Computed values

chalcopyrite CuAlS2 [I-42d], As substituting for Al, 1 in 8
functional: r²SCAN+rVV10
calculated width of the largest electronic gap close to E_F: 1.413 eV
calculated electronic gap between occupied and empty levels: 1.413 eV
experimental value: undoped CuAlS2 (chalcopyrite, I-42d): band gap = 3.49 eV (300 K, direct, electroreflectance)

Sc2ZrZn, (110)-oriented slab, approximately 9 Å thick, indexed in the ordered unit cell, with Y on the outermost Sc sites
functional: r²SCAN
WF: 3.4 eV

Co4Ni3(110) surface [Immm], film thickness 10.0 Å
functional: GGA-PBEsol
net spin moment: 1.3 μB per atom

WMo3S4Se4 [Pmm2], Bi_Se (next to 3 Mo), 1 of 8 replaced
functional: r²SCAN+rVV10
total spin moment per cell: 0.997 μB
maximum site-projected spin moment: 0.164 μB

Ca6AuAg(100) surface [I4/mmm], film thickness 5.2 Å
functional: HSE
WF: 2.7 eV

Be2Si2AsP3 [Pm]
functional: r²SCAN
remark: doubtful: the gap is so narrow that the bands may be inverted
orientationally averaged effective hole mass (harmonic average): 0.418 m_e

Ge2Bi2S2Te3 [R3m], P substituting for S (next to 3 Bi), 1 in 8
functional: DFT-LDA
remark: doubtful
total spin moment per cell: 0.105 μB
maximum site-projected spin moment: 0.020 μB

Mg2La3Ag [P4/mmm], Zn_Ag, 1 of 4 replaced
functional: r²SCAN
density of states within about 0.4 eV of the Fermi energy: 1.008 states/eV per atom

PbB2Se4(100) surface [I422], film thickness 3.7 Å
functional: GGA-PBEsol
surface energy γ: 0.3 J m-2

MgV2O4 [R3m], neutral Vac_Mg (4-fold site), 28-atom simulation cell
functional: GGA-PBEsol
mean outward NN displacement Δr around the defect: 0.082 Å
maximum host-atom displacement Δr_max: 0.172 Å

CaY3Zr2N6 [C2/m]
functional: r²SCAN
volume per atom: 14 A^3/atom

SrNiGa3(100) surface [I4mm], film thickness 8.5 Å
functional: GGA-PBEsol
calculated VBM–CBM gap: 0.0 eV

V5Al3 [I4/mmm]
functional: PET-OMAD-S (machine-learned potential)
enthalpy of formation: -0.1 eV atom⁻¹

Rb5CuBi2 [R-3m]
functional: HSE
elastic stiffness c44: 1.53 GPa
isotropic Poisson ratio (VRH): 0.357
longitudinal sound speed in the polycrystalline material: 2.101 km/s
isotropic aggregate V_S: 0.989 km/s
Debye characteristic temperature from elastic data: 94.97 K

MnNi2S6 [C2/m], two-dimensional (2D) nanosheet, thickness 1 layer
functional: DFT-LDA
remark: doubtful: it includes the strain energy of another functional's geometry
enthalpy of formation: -0.4 eV atom⁻¹

kesterite Cu2ZnSnSe4 [I-4]
functional: r²SCAN
a-axis length: 5.698 Å
lattice constant c: 11.38 Å
experimental value: a = 5.68, c = 11.36 Å